According to MACE-MPA-0 (machine-learned potential), Ru2AgNi (P4mm) has a bulk modulus of 158 GPa. According to r2SCAN+rVV10, Al2Mo (Pmmn) has a density of states within about 0.2 eV of the Fermi level of 0.301 states/eV per atom. According to SCAN, HfLiRhSi (F-43m) has a formation energy of -0.9 eV/atom. According to r2SCAN+rVV10, CoI6Sn2 (C2/m) has a mean distance from the Sn site to its 6 nearest neighbours of 3.159 Å. According to DFT (r2SCAN), BaSb2Sr2 (P-3m1) (remark: without LO-TO splitting) has a highest zone-center phonon frequency of 136 cm-1. At the DFT (PBEsol) level, NbS4W2 (C2/m) shows a volume of 16 Å³/atom. At the DFT (r2SCAN) level, C15 Cr2Nb shows a density of states within about 0.2 eV of the Fermi level of 1.002 states/eV per atom. At the PBEsol+D3(BJ) level, ordered Mg0.5Zn0.5O (P-4m2) (+2% uniaxial strain along [001]) shows a calculated smallest direct gap of 1.867 eV. Experiment gives Mg0.5Zn0.5O (alloy, P63mc) a band gap of 4.5 eV (film). At the EV93 level, BiCl6CsCu2 (R-3) shows a mean electron effective mass of 0.83 m_e. At the MACE-MPA-0 (machine-learned potential) level, AuCuTi (I4mm) shows a bulk modulus of 149 GPa. At the hybrid DFT (HSE06) level, Li3NbO4 (I-42m) shows a calculated smallest direct gap of 7.093 eV, a hole mass (harmonic mean over directions) of 1.987 m_e, a shear modulus (Hill average) of 34.71 GPa, a Young's modulus (Hill average) of 88.22 GPa, an elastic constant C11 of 89.84 GPa and an elastic constant C12 of 51.22 GPa. According to PET-OMAD-S (machine-learned potential), Cu2HgSe2Te2Zr (Fmm2) has a lowest optical phonon at the zone centre (negative if imaginary) of 26.12 cm⁻¹. At the MS2 level, BaGeP (P-6m2) shows a volume of 27 Å³/atom. According to rVV10, HfPbSe3Te (P3m1) (+2.4% biaxial strain in the (0001) plane, other dimensions held) (remark: without LO-TO splitting) has a highest zone-center phonon frequency of 172 cm-1. At the MACE-MPA-0 (machine-learned potential) level, CGeSi8 (R3m) (at 16 GPa) (remark: without LO-TO splitting) shows a highest zone-center phonon frequency of 724 cm-1. According to DFT (r2SCAN), NiSn4 (I4/mmm) (-1.2% biaxial strain in the (001) plane) has a strain normal to the (001) plane of 0.504 %. At the TM level, STiY (P4/nmm) shows a calculated band gap of 0.0 eV. According to MVS, Al2AsInP2 (I-4m2) has a calculated band gap of 2.1 eV. At the rVV10 level, PdPtSTe3 (P3m1) shows a density of states within about 0.2 eV of the Fermi level of 0.538 states/eV per atom. According to hybrid DFT (HSE06), Ni6GeAs (P4/mmm) has a density of states within about 0.2 eV of the Fermi level of 0.321 states/eV per atom. According to MACE-MPA-0 (machine-learned potential), SrCu2O3 (Pmmn) (-0.5% uniaxial strain along [001]) has a lowest optical phonon at the zone centre (negative if imaginary) of 16.48 cm⁻¹. According to hybrid DFT (HSE06), NiSi (P4/nmm) (remark: without LO-TO splitting) has a highest zone-center phonon frequency of 424 cm-1. Measurements on NiSi (Pnma) find a highest zone-centre phonon of 398 cm⁻¹ (film, Raman scattering at room temperature). At the DD-r2SCANH+SOC level, AlMg2NbO6 (I4/m) shows a calculated band gap of 6.1 eV. At the hybrid DFT (HSE06) level, ordered W0.5Mo0.5C (Pmm2) shows a lowest optical phonon at the zone centre (negative if imaginary) of 204.2 cm⁻¹. At the DFT (r2SCAN) level, LuNbO4 (P4/nbm) shows a static dielectric constant of 22. In the lab, LuNbO4 (C2/c) shows a static permittivity of 17.4 (ceramic, microwave frequency (GHz)). At the PET-MAD-S 1.6 (machine-learned potential) level, SnPb3Ge4 (P3m1) shows a bulk modulus of 44 GPa. According to r2SCAN+SOC, SbSrTi (I4/mmm) (+0.5% biaxial strain in the (110) plane) has a volume of 28 Å³/atom. According to DFT-LDA, C3Nb2Ta (P-62c) has a density of states within about 0.4 eV of the Fermi level of 0.619 states/eV per atom. At the DFT (PBEsol) level, Heusler Co2GeMn (-3% biaxial strain in the (001) plane) (remark: without LO-TO splitting) shows a highest zone-center phonon frequency of 291 cm-1. According to DFT-LDA, L12 Ir3Ta (Pm-3m) (at 2 GPa) (remark: without LO-TO splitting) has a highest zone-center phonon frequency of 183 cm-1. At the optB88-vdW level, ordered In0.8Al0.2As0.2Sb0.8 (R3m) (remark: doubtful: it includes the strain energy of another functional's geometry) shows a formation energy of -0.1 eV/atom. According to r2SCAN+D3(BJ), BaBiO6P (P312) (remark: without LO-TO splitting) has a highest zone-center phonon frequency of 718 cm-1.